Computed values

normal spinel cobalt gallate; GGA-PBE; volume 10.8 A^3/atom
MnS in R-3m, -2.25% biaxial strain in the (0001) plane; PET-OMat-S (machine-learned potential); volume 14.9 A^3/atom [experiment: unstrained MnS (F-43m): volume = 21.95 Å³/atom (diffraction)]
NbWO4 in Cmmm, +2.25% uniaxial strain along [001]; PET-OMAD-S (machine-learned potential); volume 11.4 A^3/atom
silver in Fm-3m; GGA-PBE; volume 17.8 A^3/atom [experiment: volume = 17.05 Å³/atom (293 K, diffraction)]
Ga3As2Sb in Cm; LDA; volume 24.3 A^3/atom
CsGeI2Br in Pmmm, +2% [100] uniaxial strain; GGA-PBEsol; volume 37.9 A^3/atom
Pt2Ni3Ge2Si3 in P3m1, at 12 GPa; r²SCAN; volume 14.0 A^3/atom
selenium in C2/m; MACE-MPA-0 (machine-learned potential) (remark: doubtful: it relaxed to a cell whose proportions differ from the given one's by over 8%); volume 23.5 A^3/atom [experiment: Se (P21/c): volume = 28.47 Å³/atom (173 K, diffraction)]
RuCoNiSi6 in Imm2, biaxial ε∥ = +1%, (001) plane; PET-OMat-S (machine-learned potential); volume 13.9 A^3/atom
ZrTiSe4 in P2/c; LDA; volume 22.6 A^3/atom [experiment: ZrTiSe4 (P2/m): volume = 23.13 Å³/atom (diffraction)]
HgZnSSe in R3m, +2% [0001] uniaxial strain; Stillinger-Weber (force field); volume 24.2 A^3/atom
MgPbGe2N4 in Cm, at 5 GPa; GGA-PBE; volume 13.7 A^3/atom
WGeSi in Cmcm; GGA-PBE; volume 14.6 A^3/atom
In2Ga2Sb3P in R3m; GGA-PBE; volume 30.8 A^3/atom
InAl2GaO6 in R3; LDA; volume 9.5 A^3/atom
TiSi2C2Sn in P3m1; SevenNet-l3i5 (machine-learned potential); volume 15.3 A^3/atom
Pb2GaVO6 in P4/mmm, at 12 GPa; PET-MAD-S 1.6 (machine-learned potential); volume 11.0 A^3/atom
HgInS2 in P6_3/mmc; MACE-MPA-0 (machine-learned potential); volume 23.1 A^3/atom
thortveitite-type zinc pyrophosphate, at 3 GPa; SevenNet-l3i5 (machine-learned potential); volume 10.9 A^3/atom [experiment: Zn2P2O7 (C2/c) at ambient pressure: volume = 10.96 Å³/atom (diffraction)]
In2ScAlO6 in I4/m, at 4 GPa; PET-OMAD-S (machine-learned potential); volume 10.7 A^3/atom
Ru2CoNi in P-6m2; GGA-PBEsol; volume 11.9 A^3/atom
Cd2SeTe in R3m, biaxial ε∥ = -2%, (0001) plane; PET-OMAD-S (machine-learned potential); volume 30.4 A^3/atom
SnSi3 in P-4m2; vdW-DF2; volume 25.8 A^3/atom
ZrNbRu2Si2 in Pm, +2% [100] uniaxial strain; SCAN; volume 15.2 A^3/atom